First-principles data

At the r²SCAN level, ilmenite-type LiNbO$_3$ shows an average volume per atom of 11.2 Å³/atom. In the lab, LiNbO3 (R-3) shows a volume of 11.26 Å³/atom (diffraction). According to PET-OMAD-S (machine-learned potential), Y10Ge3Si3 (P-62m) (-0.75% uniaxial strain along [0001]) has a strain energy E$_s$ of 0.409 meV/atom and a uniaxial stress σ (positive in tension) of -0.715 GPa. According to GGA-PBE, CuNaO (I4/mmm) (+3% uniaxial strain along [100], other dimensions held) has a computed direct gap E$_g$,dir of 1.285 eV. At the GGA-PBE level, Ag2TaNbO6 (R3) shows a m$_e$* of 0.62 m₀. At the GGA-PBEsol level, Co$_3$Ir (P$\bar{6}$m2) shows a near-Fermi-level density of states (DOS, window half-width ≈ 0.2 eV) of 1.125 states/eV per atom, a Fermi-surface average of v$_F$ of 2.943 10⁵ m/s, a spin polarisation in the vicinity of the Fermi level of -13.10 % and a maximum spin magnetic moment on a single atom of 1.774 μB. At the GW (G₀W₀@PBE) level, SnGe3Se3Te (Pm) shows a computed direct gap E$_g$,dir of 0.772 eV. At the GGA-PBE level, Al$_5$Co$_4$Ni (P4/m) (-1.2% biaxial strain in the (001) plane) shows an out-of-plane strain ε$_⊥$ for the (001) orientation of 1.721 %. According to DFT-LDA, Sr2CaMoO6 (Fm-3m) has a B$_0$ of 143 GPa.